DFT results

## Li2GaAlO4 (space group C2/m)
PBE0@PBE results
theoretical band gap: 6.98 eV

## 3C-carborundum
RPBE results
theoretical band gap: 1.44 eV
observed: band gap 2.3 eV (3C, indirect)

## CsCl-type CsBr (space group Pm-3m)
PBEsol results
density: 4.612 g/cm³
mean distance to the nearest neighbour: 3.678 Å
lattice constant a: 4.247 Å
shortest distance from Cs to another atom: 3.678 Å
observed: density 4.488 g/cm³ (single crystal), a = 4.29 Å (CsCl type)

## TiCuAl (space group P3m1)
PET-OMat-S (machine-learned potential) results
elastic constant C44: 34.17 GPa
Poisson's ratio (Hill average): 0.356
longitudinal speed of sound in a polycrystal: 5.186 km/s
transverse speed of sound in a polycrystal: 2.454 km/s
elastic Debye temperature: 334.1 K

## NiAs-type molybdenum mononitride (space group P63/mmc), -1.5% uniaxial strain along [1-100]
PBE results
remark: without LO-TO splitting
top optical phonon: 612 cm-1

## Ni4CuAl3 (space group P4/mmm)
PET-OMat-S (machine-learned potential) results
lowest optical phonon at the zone centre (negative if imaginary): 136.3 cm⁻¹

## ordered Ga0.5Al0.5P (space group Pmc21)
PET-OMAD-S (machine-learned potential) results
volume: 20.3 Å³/atom

## La2AlNiO6 (space group P4/mmm), on the lattice of La2TiNiO6
PBEsol results
mean distance to the nearest neighbour: 2.080 Å
mean distance from the Al site to its 6 nearest neighbours: 1.935 Å

## GeBiSbTe4 (space group R3m), +1% biaxial strain in the (0001) plane
rev-vdW-DF2 results
volume: 32.2 Å³/atom

## TeMoO6 (space group P4/mmm)
PET-OMAD-S (machine-learned potential) results
volume: 14.3 Å³/atom

## Pb2SrCaTi4O12 (space group I4/mmm)
PBE results
remark: doubtful: it includes the strain energy of another functional's geometry
energy of formation: -2.66 eV/atom

## elemental silicon (Si)
WC results
theoretical band gap: 0.51 eV
observed: band gap 1.11 eV (300 K)

## Co6HfZr2Si6 (space group C2/m), +1% biaxial strain in the (100) plane
SevenNet-l3i5 (machine-learned potential) results
energy relative to the unstrained cell: 2.018 meV/atom
mean in-plane stress, positive in tension: 2.380 GPa

## SnGe2Te3 (space group I4/mmm)
r²SCAN results
remark: doubtful: it includes the strain energy of another functional's geometry
energy of formation: -0.06 eV/atom

## CrMnO4 (space group Cmmm), +0.8% uniaxial strain along [001]
PBE results
longest distance from O to its first shell of neighbours: 1.914 Å
mean transverse strain: -0.244 %

## SnSbBr (space group P3m1)
r2SCAN+rVV10 results
energy of formation: -0.22 eV/atom

## Hf2SnGeO8 (space group Immm), -2.4% biaxial strain in the (001) plane
MACE-MPA-0 (machine-learned potential) results
volume: 11.5 Å³/atom

## Bi2Sb4Te9 (space group P-3m1)
HSE06 results
theoretical band gap: 0.47 eV

## Pb2HfRuO6 (space group Fm-3m)
PBEsol results
lattice constant a: 8.035 Å
density: 10.11 g/cm³
mean distance to the nearest neighbour: 2.144 Å

## Pb2HfTiO6 (space group I4/m)
PBEsol results
density: 9.532 g/cm³
mean distance to the nearest neighbour: 2.110 Å
lattice constant a: 5.638 Å
lattice constant c: 8.076 Å
mean distance from the Pb site to its 12 nearest neighbours: 2.837 Å

## rhombohedral lanthanum gallium oxide (space group R-3c), -0.75% biaxial strain in the (0001) plane
PBE results
theoretical smallest direct gap: 4.074 eV
observed: unstrained LaGaO3 (Pnma): band gap 4.4 eV

## ZrNi6Ge3Si3 (space group P-6m2)
PBE results
remark: doubtful: it includes the strain energy of another functional's geometry
energy of formation: -0.41 eV/atom

## Zn2PdAl (space group F-43m)
PBEsol results
density of states within about 0.2 eV of the Fermi level: 0.199 states/eV per atom
mean Fermi velocity: 12.87 10⁵ m/s
Drude plasma energy (mean over directions): 7.787 eV
resistivity times mean free path, ρλ (mean over directions): 10.22 10⁻¹⁶ Ω m²

## BaPb3Al2Nb2O12 (space group I4mm)
HSE06 results
theoretical smallest direct gap: 2.114 eV

## TiMoGeSi3 (space group C2)
PBEsol results
lattice constant a: 4.709 Å
lattice constant b: 8.289 Å
lattice constant c: 4.882 Å
density: 5.974 g/cm³
mean distance to the nearest neighbour: 2.522 Å
β of the conventional cell: 118.7 °

## Na2SiBrI5 (space group I4mm)
PBEsol results
remark: without LO-TO splitting
top optical phonon: 338 cm-1

## Zn3CdS3Se (space group Amm2)
PET-MAD-S 1.6 (machine-learned potential) results
shear modulus (Hill average): 26.34 GPa
Young's modulus (Hill average): 69.73 GPa
Poisson's ratio (Hill average): 0.324
longitudinal speed of sound in a polycrystal: 4.678 km/s
transverse speed of sound in a polycrystal: 2.388 km/s
elastic Debye temperature: 285.4 K

## Zn2SnGeO6 (space group R3), +2% biaxial strain in the (0001) plane, other dimensions held
PBE results
mean in-plane stress, positive in tension: 7.510 GPa

## orthorhombic NiGe (space group Pnma), +2.25% shear strain between [100] and [010]
PET-OMAD-S (machine-learned potential) results
energy relative to the unstrained cell: 2.233 meV/atom
shear stress: 2.456 GPa

## Nb2W2Mo (space group Cm)
r²SCAN results
volume: 16.6 Å³/atom

## HfZrSnS6 (space group P3m1), +2% biaxial strain in the (0001) plane
PBE+D3(BJ) results
volume: 22.6 Å³/atom

## ordered MgS0.75Te0.25 (space group Cm)
PBEsol results
energy of formation: -1.23 eV/atom